compound; symmetry; system; experimental value; functional; average volume per atom [Å3/atom]
B1 MgO; -; under an applied pressure of 3 GPa; MgO (Fm-3m) at ambient pressure: volume = 9.35 Å³/atom (300 K, diffraction); PET-MAD-S 1.6 (machine-learned potential); 9.1
Ti2NbCN2; I4/mmm; -; -; DFT (PBEsol); 9.9
TiO; P63/mmc; -; TiO (Fm-3m): volume = 9.11 Å³/atom (diffraction); PET-OMAD-S (machine-learned potential); 9.3
cubic BAs; F-43m; -; volume = 13.63 Å³/atom (diffraction); r2SCAN meta-GGA; 13.7
C; Fd-3m; -; volume = 5.67 Å³/atom (293 K, diffraction); LCBOP (force field); 5.7
MgInAlO4; R3m; -; -; PBE+D4+U; 11.3
CsCl-type CsI; Pm-3m; -; volume = 47.62 Å³/atom (diffraction); PET-OMAD-S (machine-learned potential); 45.6
AlB2-type MgB2; P6/mmm; +1.6% uniaxial strain along [0001]; unstrained MgB2 (P6/mmm): volume = 9.68 Å³/atom (diffraction); DFT (PBEsol); 9.6
AgAlO2; P63/mmc; under an applied pressure of 8 GPa; AgAlO2 (P63/mmc) at ambient pressure: volume = 11.09 Å³/atom (diffraction); DFT (PBEsol); 10.5
CaPbS2; P4/mmm; -; -; r2SCAN meta-GGA; 25.1
HfZrTi2N4; I-4m2; -; -; r2SCAN meta-GGA; 10.8
PbTiO3; P4mm; under an applied pressure of 12 GPa; PbTiO3 (P4mm) at ambient pressure: volume = 12.68 Å³/atom (298 K, diffraction); DFT (PBEsol); 11.4